Calculated properties

Crystal & Symmetry & System & Functional & Remark & Result & lab value \\
\hline
MoS$_{3}$ & Imma & $\mathrm{Mo_{S}}^{0}$ defect (3-fold site), 32-atom cell & DFT (PBEsol) & - & density of electronic states g(E) within roughly 0.4 eV on either side of the Fermi level 0.566 states/eV per atom & - \\
(1 0 0) rutile WO$_{2}$ surface & P4$_{2}$/mnm & 5.0 Å film & BLYP & - & work function 5.9 eV & WO2 (P21/c): work function 4.95 eV \\
Ta$_{5}$NbC$_{6}$ & C2/m & - & DFT (PBE) & - & cell volume per atom 11 A^3/atom & - \\
Ti$_{3}$SiO$_{8}$ & C222 & - & PW91 & doubtful & harmonic average of the effective mass of holes over crystal directions 2.901 m0 & - \\
(11-20) CoFe surface & R-3m & 5.1 Å film & DFT (PBE) & - & surface energy 2.3 J/m^2 & - \\
Sr$_{2}$CaMgC$_{4}$O$_{12}$ & Pm & - & DFT (PBE) & - & ΔH$_{f}$ -2.2 eV per atom & - \\
(0 1 0) β-Mn$_{2}$V$_{2}$O$_{7}$ surface & - & 12.8 Å film & r2SCAN meta-GGA & - & net magnetization 0.9 μ_B/atom & - \\
(10-10) wurtzite CdS surface & - & 7.1 Å film & HSE06@PBE & - & IP 6.6 eV & CdS (P63mc): ionisation energy 7.21 eV \\
ordered PbS$_{0.75}$Se$_{0.25}$ & R-3m & $\mathrm{V_{Se}}^{0}$ defect, 32-atom cell, from the pure elements & DFT (PBEsol) & - & formation enthalpy 2.2 eV & - \\
TaNbSe$_{8}$I & I422 & - & HSE06 hybrid DFT & doubtful: it includes the strain energy of another functional's geometry & alloy formation enthalpy from the I422 parent compounds Ta$_{2}$Se$_{8}$I and Nb$_{2}$Se$_{8}$I 0.174 meV/atom & - \\
W3Ag & P2/m & - & TPSS & - & density of electronic states g(E) within roughly 0.4 eV on either side of the Fermi level 0.636 states/eV per atom & - \\
SnSi$_{2}$O$_{6}$ & C2 & $\mathrm{V_{Sn}}^{0}$ defect, 36-atom cell & SCAN & - & calculated largest gap near E$_{F}$ 1.871 eV; calculated HOMO-LUMO energy gap ΔE$_{HL}$ 1.601 eV & - \\
A-type Sc$_{2}$O$_{3}$ & - & - & rigid-ion Morse (force field) & - & cell volume per atom 12 A^3/atom & Sc2O3 (Ia-3): volume 11.89 Å³/atom (296 K, diffraction) \\
Bi$_{2}$Sb$_{2}$SeTe$_{5}$ & - & $\mathrm{Sn_{Sb}}$ defect in a sheet, 1 in 4 & r2SCAN+rVV10 & doubtful: the moment doesn't fit the electron count, so bands are partly filled on this k-mesh & total spin moment per cell 0.780 Bohr magnetons; maximum local spin moment 0.126 Bohr magnetons & - \\
Ga$_{2}$AlP$_{2}$As & P3m1 & $\mathrm{V_{As}}^{0}$ defect, 24-atom cell & DFT-LDA & doubtful & total spin moment per cell 0.485 Bohr magnetons; maximum local spin moment 0.051 Bohr magnetons & - \\
ordered Hf$_{0.5}$Ti$_{0.5}$Si$_{2}$ & P2/c & - & DFT (PBE) & doubtful: it includes the strain energy of another functional's geometry & ΔH$_{f}$ -0.5 eV per atom & - \\
(1 0 0) ordered In$_{0.5}$Al$_{0.5}$P surface & P-4m2 & 6.0 Å film & PET-OMat-S+D3(BJ) (machine-learned potential) & - & surface energy 1.0 J/m^2 & - \\
spinel CdAl$_{2}$Se$_{4}$ & - & $\mathrm{V_{Cd}}^{0}$ defect, 28-atom cell & DFT (PBEsol) & - & average displacement of first-nearest-neighbor atoms away from the defect site -0.073 angstrom; maximum host-atom displacement Δr$_{max}$ 0.083 angstrom & - \\
Pb2TeS & R-3m & (11-20) surface, 6.5 Å film & DFT (PBE) & doubtful: it includes the strain energy of another functional's geometry & surface energy 0.4 J/m^2 & - \\
(11-20) SrLi$_{4}$CTe surface & R3m & 8.5 Å film & DFT (PBEsol) & doubtful: the cells may differ in a second way, such as a distortion that only some of them made, so their differences needn't come from the stated change & work function 2.8 eV & - \\
Ti$_{4}$InC$_{2}$Sb & P-6m2 & $\mathrm{V_{Ti}}^{0}$ defect (site 2 of 2), 32-atom cell & r2SCAN meta-GGA & - & density of electronic states g(E) within roughly 0.4 eV on either side of the Fermi level 0.501 states/eV per atom & - \\
(1 0 0) ordered Si$_{0.5}$Sn$_{0.5}$ surface & Ama2 & 4.2 Å film, hydrogen-capped & WC & - & IP 4.9 eV & - \\
Ga2NP & R3m & (11-20) surface, 3.6 Å film & DFT (PBEsol) & - & calculated energy band gap 2.3 eV & - \\
In4SbP3 & P-43m & - & PET-MAD-S 1.6 (machine-learned potential) & - & cell volume per atom 28 A^3/atom & - \\